Computed values

According to rVV10, TaPt3 in P21/m has a formation energy of -0.68 eV per atom.

At the r2SCAN+D3 level, Pb5S2I6 in C2/m shows a formation energy of -0.73 eV per atom.

At the r2SCAN meta-GGA level, alpha-Bi2O5Se (remark: of the electrons alone, at long wavelengths) shows a refractive index of 2.16 and a birefringence of 0.134.

According to revPBE+D3, delafossite AlCuO2 in R-3m has a static dielectric constant of 9.6. As measured, it has a static permittivity of 5.5 (single crystal, along c, polarized infrared reflectance).